rhombohedral Al1 Ga1 O6 Sc2 [R3]
functional: SevenNet-l3i5 (machine-learned potential)
elastic modulus C44: 75.91 GPa
Voigt-Reuss-Hill Poisson ratio ν_VRH: 0.303
longitudinal acoustic velocity (polycrystalline average): 7.966 km s⁻¹
polycrystalline transverse sound velocity: 4.236 km s⁻¹
elastic Debye temperature θD: 643.2 K

trigonal Ce2 O6 Sn1 [P-3m1]
functional: MACE-MPA-0+D3(BJ) (machine-learned potential)
elastic modulus C44: 108.9 GPa
Voigt-Reuss-Hill Poisson ratio ν_VRH: 0.338
longitudinal acoustic velocity (polycrystalline average): 6.152 km s⁻¹
polycrystalline transverse sound velocity: 3.046 km s⁻¹
elastic Debye temperature θD: 437.0 K

hexagonal N3 Ta2 Ti1 [P-6]
functional: PET-OMat-S (machine-learned potential)
elastic modulus C44: 161.8 GPa

tetragonal K2 O6 Sb1 Ta1 [P4/mmm]
functional: MACE-MPA-0 (machine-learned potential)
elastic modulus C44: 94.15 GPa
Voigt-Reuss-Hill Poisson ratio ν_VRH: 0.216
longitudinal acoustic velocity (polycrystalline average): 7.066 km s⁻¹
polycrystalline transverse sound velocity: 4.253 km s⁻¹
elastic Debye temperature θD: 594.7 K

rhombohedral ordered Sn0.2Si0.8C [R3m]
functional: PET-OMat-S (machine-learned potential)
elastic modulus C44: 132.2 GPa

tetragonal C1 Hf1 N2 Nb2 [I4mm]
functional: MACE-MPA-0 (machine-learned potential)
elastic modulus C44: 92.46 GPa
Voigt-Reuss-Hill Poisson ratio ν_VRH: 0.306
longitudinal acoustic velocity (polycrystalline average): 6.943 km s⁻¹
polycrystalline transverse sound velocity: 3.673 km s⁻¹
elastic Debye temperature θD: 543.6 K

rock-salt hafnium(III) nitride
functional: LDA
elastic modulus C44: 129.8 GPa
Voigt-Reuss-Hill Poisson ratio ν_VRH: 0.254
longitudinal acoustic velocity (polycrystalline average): 6.143 km s⁻¹
polycrystalline transverse sound velocity: 3.527 km s⁻¹
elastic Debye temperature θD: 522.1 K
measured: C44 150 GPa (rock salt), Poisson's ratio 0.25 (cubic), Debye temperature 291 K (NaCl type, 298 K, diffraction, X-ray Debye-Waller factors)

hexagonal Ag3 Bi2 Ca3 P1 [P-6]
functional: r²SCAN+D3(BJ)
remark: doubtful
elastic modulus C44: 37.75 GPa
Voigt-Reuss-Hill Poisson ratio ν_VRH: 0.272
longitudinal acoustic velocity (polycrystalline average): 3.852 km s⁻¹
polycrystalline transverse sound velocity: 2.156 km s⁻¹
elastic Debye temperature θD: 249.4 K

face-centered cubic elemental rhodium
functional: AM05
elastic modulus C44: 218.7 GPa
measured: C44 184 GPa (single crystal)

rhombohedral Mg1 O2 Pt1 [R-3m]
functional: SevenNet-0 (machine-learned potential)
elastic modulus C44: 44.98 GPa

tetragonal Ba2 Hf1 O6 Pb1 [P4/mmm]
functional: SevenNet-0+D3(BJ) (machine-learned potential)
elastic modulus C44: 70.66 GPa

tetragonal Al1 P2 Sc1 [P4/mmm]
functional: SevenNet-l3i5 (machine-learned potential)
elastic modulus C44: 22.20 GPa
Voigt-Reuss-Hill Poisson ratio ν_VRH: 0.347
longitudinal acoustic velocity (polycrystalline average): 6.674 km s⁻¹
polycrystalline transverse sound velocity: 3.227 km s⁻¹
elastic Debye temperature θD: 414.8 K

cubic Ag3 Pt1 [Pm-3m]
functional: GGA-PBE
elastic modulus C44: 50.71 GPa
Voigt-Reuss-Hill Poisson ratio ν_VRH: 0.371
longitudinal acoustic velocity (polycrystalline average): 3.654 km s⁻¹
polycrystalline transverse sound velocity: 1.654 km s⁻¹
elastic Debye temperature θD: 215.7 K

rhombohedral ordered Sn1.5Ge1.5P4 [R-3m]
functional: MACE-MPA-0 (machine-learned potential)
elastic modulus C44: 14.61 GPa
Voigt-Reuss-Hill Poisson ratio ν_VRH: 0.386
longitudinal acoustic velocity (polycrystalline average): 4.536 km s⁻¹
polycrystalline transverse sound velocity: 1.952 km s⁻¹
elastic Debye temperature θD: 234.3 K

wurtzite indium monoantimonide, initial structure: wurtzite
functional: r²SCAN+SOC
remark: doubtful
elastic modulus C44: 16.99 GPa
Voigt-Reuss-Hill Poisson ratio ν_VRH: 0.290
empirical-model Hv: 3.195 GPa
longitudinal acoustic velocity (polycrystalline average): 3.581 km s⁻¹
polycrystalline transverse sound velocity: 1.948 km s⁻¹
elastic Debye temperature θD: 197.4 K
measured: InSb (F-43m): longitudinal speed of sound 3.59 km/s (293 K), transverse speed of sound 1.91 km/s (293 K), Debye temperature 202 K; InSb (sphalerite, F-43m): Poisson's ratio 0.27, Vickers hardness 220 kgf/mm² (square pyramid, H50)

CuInSe2 [P63/mmc]
functional: GGA-PBE
elastic modulus C44: 2.88 GPa
Voigt-Reuss-Hill Poisson ratio ν_VRH: 0.395
measured: CuInSe2 (I-42d): Poisson's ratio 0.35 (polycrystal, 295 K, from pulse-echo speeds of sound)

Hf5SiN8 [R-3m]
functional: MACE-MPA-0+D3(BJ) (machine-learned potential)
elastic modulus C44: 78.52 GPa
Voigt-Reuss-Hill Poisson ratio ν_VRH: 0.318
longitudinal acoustic velocity (polycrystalline average): 5.782 km s⁻¹
polycrystalline transverse sound velocity: 2.985 km s⁻¹
elastic Debye temperature θD: 432.9 K

tetragonal Al1 Ce2 O6 Ru1 [P4/mmm]
functional: MACE-MPA-0 (machine-learned potential)
elastic modulus C44: 46.31 GPa
Voigt-Reuss-Hill Poisson ratio ν_VRH: 0.350
longitudinal acoustic velocity (polycrystalline average): 6.270 km s⁻¹
polycrystalline transverse sound velocity: 3.012 km s⁻¹
elastic Debye temperature θD: 445.7 K

tetragonal Co1 Ni1 Si2 Ti1 [I-4m2]
functional: PET-OMat-S (machine-learned potential)
elastic modulus C44: 66.90 GPa

SrPd5 [P6/mmm]
functional: MACE-MPA-0 (machine-learned potential)
elastic modulus C44: 45.35 GPa
Voigt-Reuss-Hill Poisson ratio ν_VRH: 0.302
longitudinal acoustic velocity (polycrystalline average): 4.150 km s⁻¹
polycrystalline transverse sound velocity: 2.211 km s⁻¹
elastic Debye temperature θD: 274.3 K

RuCo2PdSi8 [P4/mmm]
functional: SevenNet-l3i5 (machine-learned potential)
remark: doubtful: it relaxed to a cell whose proportions differ from the given one's by over 8%
elastic modulus C44: 57.68 GPa
Voigt-Reuss-Hill Poisson ratio ν_VRH: 0.405
longitudinal acoustic velocity (polycrystalline average): 6.126 km s⁻¹
polycrystalline transverse sound velocity: 2.451 km s⁻¹
elastic Debye temperature θD: 342.5 K

BiCoO2S [P4mm]
functional: MACE-MPA-0 (machine-learned potential)
elastic modulus C44: 12.75 GPa
Voigt-Reuss-Hill Poisson ratio ν_VRH: 0.322
longitudinal acoustic velocity (polycrystalline average): 3.796 km s⁻¹
polycrystalline transverse sound velocity: 1.945 km s⁻¹
elastic Debye temperature θD: 257.5 K

rhombohedral C4 Ge1 Si3 Sn2 [R3m]
functional: MACE-MPA-0 (machine-learned potential)
elastic modulus C44: 48.86 GPa

rhombohedral C1 Ru1 W1 [R3m]
functional: PET-MAD-S 1.6 (machine-learned potential)
elastic modulus C44: 133.2 GPa
Voigt-Reuss-Hill Poisson ratio ν_VRH: 0.329
longitudinal acoustic velocity (polycrystalline average): 5.881 km s⁻¹
polycrystalline transverse sound velocity: 2.969 km s⁻¹
elastic Debye temperature θD: 437.9 K

cubic Ag (metallic silver) [Fm-3m]
functional: SCAN
elastic modulus C44: 43.94 GPa
Voigt-Reuss-Hill Poisson ratio ν_VRH: 0.370
longitudinal acoustic velocity (polycrystalline average): 3.820 km s⁻¹
polycrystalline transverse sound velocity: 1.737 km s⁻¹
elastic Debye temperature θD: 227.0 K
measured: C44 46 GPa (cubic, single crystal, 298 K), Poisson's ratio 0.38 (298 K), longitudinal speed of sound 3650 m/s (298 K), transverse speed of sound 1.61 km/s (polycrystal, 295 K), Debye temperature 215 K (fcc)

tetragonal Cl2 S4 Sc2 Ti1 [I4/mmm]
functional: PET-OMat-S (machine-learned potential)
elastic modulus C44: 10.70 GPa
Voigt-Reuss-Hill Poisson ratio ν_VRH: 0.282
longitudinal acoustic velocity (polycrystalline average): 5.780 km s⁻¹
polycrystalline transverse sound velocity: 3.183 km s⁻¹
elastic Debye temperature θD: 344.2 K

trigonal Hf1 N6 W2 Zr3 [P-3m1]
functional: MACE-MPA-0 (machine-learned potential)
elastic modulus C44: 89.18 GPa
Voigt-Reuss-Hill Poisson ratio ν_VRH: 0.326
longitudinal acoustic velocity (polycrystalline average): 6.051 km s⁻¹
polycrystalline transverse sound velocity: 3.074 km s⁻¹
elastic Debye temperature θD: 452.8 K

GaYN2 [P4/mmm]
functional: PET-MAD-S 1.6 (machine-learned potential)
elastic modulus C44: 113.7 GPa

hexagonal Li2 O4 V1 Zn1 [P-6m2]
functional: PET-OMat-S (machine-learned potential)
elastic modulus C44: 66.96 GPa

tetragonal Hf2 N4 Ti1 V1 [P4mm]
functional: PET-OMat-S (machine-learned potential)
elastic modulus C44: 95.51 GPa
Voigt-Reuss-Hill Poisson ratio ν_VRH: 0.270
longitudinal acoustic velocity (polycrystalline average): 6.527 km s⁻¹
polycrystalline transverse sound velocity: 3.662 km s⁻¹
elastic Debye temperature θD: 551.1 K

hexagonal La2 Si3 Y2 [P-6m2]
functional: PET-OMAD-S (machine-learned potential)
elastic modulus C44: 14.54 GPa

tetragonal Au1 In1 Sb2 [P-4m2]
functional: LDA
elastic modulus C44: 3.27 GPa